Calculated properties

Calculations on ordered Sn<sub>0.2</sub>Ge<sub>0.8</sub> (space group C2/m) with SCAN yield a density of states within about 0.4 eV of the Fermi level of 0.051 states/eV per atom.
Calculations on SiPdGe (space group P-62m) with DFT-PBEsol (remark: without LO-TO splitting) yield a top optical phonon of 313 cm-1.
With DFT-PBEsol, we obtain for BaMgPH (space group P6<sub>3</sub>mc) (-1% (0001) biaxial strain) an energy relative to the unstrained cell of 1.541 meV/atom and a mean in-plane stress, positive in tension of -1.059 GPa.
With DFT-r2SCAN, we obtain for SrHfN<sub>2</sub> (space group P4/nmm) (remark: without LO-TO splitting) a top optical phonon of 750 cm-1.
With DFT-PBEsol, we obtain for SiCO4 (space group P1) a mean electronic relative permittivity of 2.471 and a long-wavelength refractive index (mean over directions) of 1.572.
Calculations on WSSe (space group R3m) with rev-vdW-DF2 yield a calculated smallest direct gap of 1.756 eV. Experimentally, WSSe (alloy, P63/mmc) has an optical gap of 1.77 eV (1 layer, micro-photoluminescence peak).
Calculations on Au<sub>3</sub>NbTe<sub>4</sub> (space group P-43m) with HLE17 yield a mean electron mass of 1.17 m_e.
Calculations on lithium niobate-type magnesium titanium trioxide (-1% (10-10) biaxial strain) with DFT-r2SCAN yield an energy relative to the unstrained cell of 2.069 meV/atom and a mean in-plane stress, positive in tension of -3.287 GPa.